DFT results

Formula & Symmetry & System & experiment & Functional & Remark & Result \\
\hline
epsilon-TeI$_{4}$ & - & -1.2% biaxial strain in the (001) plane & - & r2SCAN+D3(BJ) & - & energy relative to the unstrained cell 0.903 meV/atom; mean in-plane stress, positive in tension -0.281 GPa \\
α-PbO2-type GeO$_{2}$ & - & -3% biaxial strain in the (010) plane & unstrained GeO2 (P42/mnm): volume = 9.22 Å³/atom (diffraction) & DFT-PBEsol & - & volume 8.9 Å³/atom \\
In$_{2}$Ru & I4/mcm & on the lattice of RuSn2 & - & DFT-PBEsol & - & elastic constant C33 78.27 GPa; elastic constant C44 64.17 GPa; Poisson's ratio (Hill average) 0.149; longitudinal speed of sound in a polycrystal 3.616 km/s; transverse speed of sound in a polycrystal 2.322 km/s; elastic Debye temperature 283.4 K \\
In3BN4 & P-6m2 & - & - & HSEsol & - & calculated band gap 0.00 eV \\
Cu$_{5}$Ir & Cmmm & on the lattice of IrNi5 & - & DFT (r2SCAN) & - & density of states within about 0.2 eV of the Fermi level 0.444 states/eV per atom \\
AlZn$_{7}$Sr$_{2}$ & P-4m2 & - & - & hybrid DFT (HSE06) & - & density of states within about 0.2 eV of the Fermi level 0.428 states/eV per atom \\
GeH3BCl5NSi & P21/m & - & - & HSE06+D3 & - & lattice constant a 7.689 Å; lattice constant b 7.159 Å; lattice constant c 9.313 Å; density 1.983 g/cm³; mean distance to the nearest neighbour 1.684 Å; β of the conventional cell 92.34 ° \\
ZnSr$_{2}$Ba$_{3}$O$_{6}$ & C2 & - & - & DFT (r2SCAN) & - & mean electron mass 0.37 m_e \\
ordered TiSe$_{0.75}$S$_{0.25}$ & C2 & - & - & GFN1-xTB (tight binding) & - & lowest optical phonon at the zone centre (negative if imaginary) -29.37 cm⁻¹ \\
Mg$_{3}$AuRh$_{4}$ & I4$_{1}$/amd & at 10 GPa & - & r2SCAN+rVV10 & - & calculated band gap 0.00 eV \\
Ga$_{4}$As$_{3}$N & Pm-3m & - & - & DFT (r2SCAN) & - & energy of formation 0.28 eV/atom \\
Ba3Tb2O5Cl2 & I4/mmm & +2.4% biaxial strain in the (110) plane, other dimensions held & - & DFT (r2SCAN) & - & net moment 1.00 μB/atom \\
bcc Ar & - & - & - & HSE06+D3 & doubtful: two programs disagree under rVV10 & mean distance to the nearest neighbour 3.830 Å; lattice constant a 4.422 Å; shortest distance from Ar to another atom 3.830 Å \\
NbHfN & P4/nmm & - & - & hybrid DFT (HSE06) & - & lowest optical phonon at the zone centre (negative if imaginary) 127.1 cm⁻¹ \\
TiCoO$_{3}$ & R-3 & - & ordered moment = 3.08 μB (ilmenite, for Co, 1.5 K, neutron powder diffraction) & DFT-PBEsol & not the ground state & largest spin moment on one atom 2.410 μB \\
AgYO$_{3}$ & R-3c & - & - & MACE-MPA-0 (machine-learned potential) & - & energy of formation -1.74 eV/atom \\